DFT results

Within DFT (r2SCAN), ordered GeS₀.₂₅Se₀.₅Te₀.₂₅ [P2/m] is found to have a ρ of 5.559 g/cm³, a mean distance to the closest neighbouring atom of 2.802 angstrom, a length of lattice vector a of 6.928 angstrom, a unit-cell edge length b of 4.006 angstrom, a unit-cell parameter c of 6.941 angstrom and a conventional-cell β of 109.5 °. MoRu₂Si [P4/mmm] was studied in DFT (r2SCAN), where its ρ equals 10.05 g/cm³, its mean distance to the closest neighbouring atom equals 2.547 angstrom, its length of lattice vector a equals 2.862 angstrom, its unit-cell parameter c equals 6.575 angstrom and its mean Mo-site bond distance (CN = 12) equals 2.783 angstrom. Within DFT (r2SCAN), As₄HgIn₄S [R3m] is found to have a ρ of 5.862 g/cm³, a mean distance to the closest neighbouring atom of 2.594 angstrom, a length of lattice vector a of 4.305 angstrom, a unit-cell parameter c of 52.51 angstrom and a mean As-site bond distance (CN = 4) of 2.634 angstrom. Within DFT (r2SCAN), Ga₄ScV₂ [I4/mmm] is found to have a ρ of 6.601 g/cm³, a mean distance to the closest neighbouring atom of 2.596 angstrom, a length of lattice vector a of 6.448 angstrom, a unit-cell parameter c of 5.152 angstrom and a mean Sc-site bond distance (CN = 4) of 2.743 angstrom. In the lab, it shows a = 6.432, c = 5.216 Å (experimental value quoted from Grin et al.). Within hybrid DFT (HSE06), ordered MgSe₀.₂₅Te₀.₇₅ [Pmn2₁] is found to have a ρ of 3.654 g/cm³, a mean distance to the closest neighbouring atom of 2.666 angstrom, a length of lattice vector a of 8.978 angstrom, a unit-cell edge length b of 7.770 angstrom, a unit-cell parameter c of 7.284 angstrom and an average distance d_avg from Se to the 4 nearest atoms of 2.595 angstrom. Y2RhSi [Amm2] was studied in DFT (r2SCAN), where its ρ equals 5.847 g/cm³, its mean distance to the closest neighbouring atom equals 2.735 angstrom, its length of lattice vector a equals 4.002 angstrom, its unit-cell edge length b equals 4.131 angstrom, its unit-cell parameter c equals 10.61 angstrom and its mean Rh-site bond distance (CN = 2) equals 2.501 angstrom. ordered NaBa₀.₅Sr₀.₅Bi [P-4m2] was studied in hybrid DFT (HSE06), where its ρ equals 4.646 g/cm³, its mean distance to the closest neighbouring atom equals 3.405 angstrom, its length of lattice vector a equals 5.584 angstrom, its unit-cell parameter c equals 7.896 angstrom and its mean Bi-site bond distance (CN = 8) equals 3.420 angstrom. GaAl7N4Sb4 [R3m] was studied in DFT (r2SCAN), where its ρ equals 4.679 g/cm³, its mean distance to the closest neighbouring atom equals 2.240 angstrom, its length of lattice vector a equals 3.099 angstrom, its unit-cell parameter c equals 102.7 angstrom and its mean Sb-site bond distance (CN = 4) equals 3.021 angstrom. AsC₂Zr₃ [P6₃/mmc] was studied in DFT (r2SCAN), where its ρ equals 6.737 g/cm³, its mean distance to the closest neighbouring atom equals 2.406 angstrom, its length of lattice vector a equals 3.437 angstrom, its unit-cell parameter c equals 17.95 angstrom and its average distance from the Zr site to its first coordination shell equals 2.368 angstrom. Within DFT (r2SCAN), ordered ZnS₀.₅Se₀.₂₅Te₀.₂₅ [C2/m] is found to have a ρ of 5.829 g/cm³, a mean distance to the closest neighbouring atom of 2.527 angstrom, a length of lattice vector a of 12.50 angstrom, a unit-cell edge length b of 3.676 angstrom, a unit-cell parameter c of 6.682 angstrom and a conventional-cell β of 99.08 °. Within DFT (r2SCAN), As₂CaFe₂ [P-3m1] (remark: not the ground state) is found to have a ρ of 5.201 g/cm³, a mean distance to the closest neighbouring atom of 2.536 angstrom, a length of lattice vector a of 3.921 angstrom, a unit-cell parameter c of 7.234 angstrom and a mean Fe-site bond distance (CN = 4) of 2.460 angstrom. ZrSi4C5 [P3m1] was studied in DFT (r2SCAN), where its ρ equals 3.819 g/cm³, its mean distance to the closest neighbouring atom equals 1.919 angstrom, its length of lattice vector a equals 3.159 angstrom, its unit-cell parameter c equals 13.27 angstrom and its mean Zr-site bond distance (CN = 4) equals 2.128 angstrom.